Computed values

PBEsol run on Mn₅Fe₃ in Cmmm, #65 finished: largest local spin magnetic moment μ_spin = 0.000 μ_B
PBEsol+U run on Na3Mn2BiO6 in C2/m, at 15 GPa finished: largest local spin magnetic moment μ_spin = 3.604 μ_B
r2SCAN run on IrIn₂BiO₈ in Cmmm, #65, (001)-plane biaxial strain: +1.6%, cell clamped out of plane finished: largest local spin magnetic moment μ_spin = 1.136 μ_B, elastic strain energy = 6.289 meV per atom, avg. in-plane stress (+ = tension) = 5.193 GPa
PBEsol run on rhombohedral lanthanum ferrite in R3̄c, #167, ε = +2% along [112̄0], all other strain components zero finished: largest local spin magnetic moment μ_spin = 2.506 μ_B; vs observed: unstrained LaFeO3 (Pnma): ordered moment = 3.77 μB (powder, for Fe, time-of-flight neutron diffraction)
SCAN+rVV10 run on Cs3FeO4 in I4/mmm finished: largest local spin magnetic moment μ_spin = 3.022 μ_B
HSE06 run on Cs2VI5Br in I4mm finished: largest local spin magnetic moment μ_spin = 1.170 μ_B
HSE06 run on AgNi₂VS₄ in P4̄2m, #111, (001)-plane biaxial strain: +1% finished: largest local spin magnetic moment μ_spin = 0.901 μ_B
PBEsol run on Ca₃NiMnO₆ in R3̄c, #167, (112̄0)-plane biaxial strain: -2.4% (remark: not the ground state) finished: largest local spin magnetic moment μ_spin = 2.545 μ_B, median optical transition energy = 5.809 eV, elastic strain energy = 12.23 meV per atom, avg. in-plane stress (+ = tension) = -7.252 GPa; vs observed: unstrained Ca3NiMnO6 (R-3c): ordered moment = 2.2 μB (for Mn, neutron powder diffraction)
PBEsol run on CeCo₂Ga₂ in I4/mmm, #139 finished: largest local spin magnetic moment μ_spin = 0.000 μ_B, spin polarization near the Fermi level = 29.15 %
HSE06 run on Sc₂CuGeO₅ in P3m1, #156 finished: largest local spin magnetic moment μ_spin = 0.351 μ_B
HSE06 run on BaYb2NiO5 in Immm, -0.75% uniaxial strain along [001] (remark: 4f moments left out) finished: largest local spin magnetic moment μ_spin = 1.698 μ_B, elastic strain energy = 0.510 meV per atom, tension-positive uniaxial stress = -1.564 GPa
HSE06 run on Cd₅CuO₆ in P31m, #157 finished: largest local spin magnetic moment μ_spin = 0.774 μ_B
HSE06 run on Hf₂MoTiO₈ in C222, #21 finished: largest local spin magnetic moment μ_spin = 1.659 μ_B
r2SCAN run on HfCrRuAl in F4̄3m, #216, tetrahedral magnetic structure finished: largest local spin magnetic moment μ_spin = 2.841 μ_B, energy relative to the ferromagnetically initialized state = 200.2 meV per Cr atom
HISS run on CuZnS₂O₈ in C2/m, #12, (001)-plane biaxial strain: +2.25% finished: largest local spin magnetic moment μ_spin = 0.847 μ_B
r2SCAN+rVV10 run on TlCrF₆ in R3̄, #148, (0001)-plane biaxial strain: -0.75% finished: largest local spin magnetic moment μ_spin = 2.526 μ_B, orbital moment m_orb of the most strongly magnetic element = -0.028 μ_B, elastic strain energy = 0.240 meV per atom, avg. in-plane stress (+ = tension) = -0.408 GPa